hexagonal BaAu2(10-11) surface (P6/mmm, no. 191) / PBE / γ_surf: 0.42 J m⁻²
rhombohedral Gd2PtAl6Ge4 (R-3m, no. 166) / r2SCAN / mean atomic volume: 20.1 Å³/atom
HfO2: polar orthorhombic HfO2 with 2 O, 1 Zr and 2 H added, and 1 Hf removed, in charge state +2, structure 7462f3 / PBEsol / E − E_start: 0.28 eV
trigonal Ni2Pt6Al (P-31m, no. 162) / PBE / magnetic moment per atom: 0.00 Bohr magnetons per atom
V2Si2O9 (C2/c) / DD-r2SCANH / DD-r2SCANH minimum direct gap minus fundamental gap: 0.17 eV
defect chalcopyrite zinc gallium sulfide / HSE06+D3 / mean atomic volume: 20.2 Å³/atom
rhombohedral RbLuS2 (R-3m, no. 166) / an optimally tuned hybrid (PBE-based, with a spin-orbit correction) / theoretical energy difference ΔE_g between the smallest direct and fundamental band gaps using the optimally tuned (OT) hybrid: 0.91 eV
KNO2 (P21/c) / r2SCAN / mean atomic volume: 17.6 Å³/atom [expt.: KNO2 (Cm): volume = 18.41 Å³/atom (diffraction)]
tetragonal CrBe (P4/mmm, no. 123) / PBE / mean atomic volume: 9.9 Å³/atom
tetragonal Ga2SbP (I-42d, no. 122) / the study of doping limits (r2SCAN+rVV10, against HSE06's band edges) / E_F − E_V at the p-type doping limit: -0.86 eV / E_C − E_F at the n-type doping limit: 0.11 eV
TON-SiO2 (9 –CF2– linkers) / PBE-D4 / elastic modulus under isotropic strain: 45.5 GPa / ε_s: 3.92 / binding energy E_b of adsorbed H2O: 26.5 kJ mol⁻¹
cubic Hf2CoCu (Fm-3m, no. 225) / r2SCAN / mean atomic volume: 16.3 Å³/atom
CsPb4LaF12 (Cmmm) / r2SCAN / mean atomic volume: 18.1 Å³/atom
α-gallium germanium telluride(0001) surface / r2SCAN+rVV10 / IP: 5.20 eV
F–Si–O–Si(CH2)(O)–F dimers at +2% strain / r2SCAN ΔSCF with a full core hole / O 1s binding energy shift: -0.20 eV / Si 2p binding energy shift of the right atom: 2.92 eV
trigonal KVTeO6 (P3, no. 143) / r2SCAN / formation energy: -1.81 eV atom⁻¹
HF with trifluoroacetic acid, 230 °C, 20000 Pa / B3LYP-D3(BJ) saddle energies with OrbMol vibrations in Eyring rates (remark: the pressure is the additive's, beside 1,000 Pa of HF) / share of the nitride etch rate (ER) from the helper molecule: 0.99 / log₁₀[ER_nitride/(nm/min)]: -0.82 / log10 of the nitride selectivity: 5.30
tetragonal LaTh2SbO4 (P4/mmm, no. 123), element: O, temperature: 1200, vacancies: 2 / PET-MAD, by classical dynamics / log₁₀ of the oxygen self-diffusion coefficient (or its upper limit) from molecular dynamics with a universal machine-learning potential at 1200 K with 2% of O sites vacant: -7.24 cm²/s / log₁₀ σ_O (ionic, 1200 K, 2% of O sites vacant, universal-potential MD, value or upper limit): -1.80 S/cm / activation energy of oxygen self-diffusion with 2% vacancies on the oxygen sublattice from molecular dynamics with a universal machine-learning interatomic potential: 0.73 eV
monoclinic Cs2SnO2 (P21/c, no. 14) / r2SCAN+rVV10 / crystal density: 5.21 g/cm^3 / atomisation energy per atom: 3.70 eV atom⁻¹
tetragonal Rb6Ba3P4S16 (P-42m, no. 111) / r2SCAN+rVV10 / mean atomic volume: 28.6 Å³/atom
orthorhombic scandium(III) molybdate / r2SCAN / mean atomic volume: 18.2 Å³/atom
trigonal Ru2IrP2 (P-3m1, no. 164) / r2SCAN / crystal density: 10.96 g/cm^3 / E_hull (compound itself excluded from the hull): -17 meV atom⁻¹ / atomisation energy per atom: 5.87 eV atom⁻¹ / electronic density of states at the Fermi level N(E_F): 0.24 per eV per atom
Pb in the Cu matrix at −0.5 GPa and a temperature of 400 °C / LDA (remark: positive pressure is hydrostatic tension) / solute-induced relaxation volume: 13.6 Å3 / effective attempt frequency: 2.23 THz / activation energy for solute diffusion: 1.58 eV / log₁₀ solute diffusivity (cm²/s): -13.90
orthorhombic ScThAsTe2(130) surface (Cmcm, no. 63) / RPBE (remark: on (130), nearest to As and Th) / RPBE activation energy for H2 dissociation from the gas phase: 0.76 eV / RPBE transition-state energy for H2 dissociation: 0.76 eV / DFT-RPBE energy of side-by-side H2 dissociation products: 0.76 eV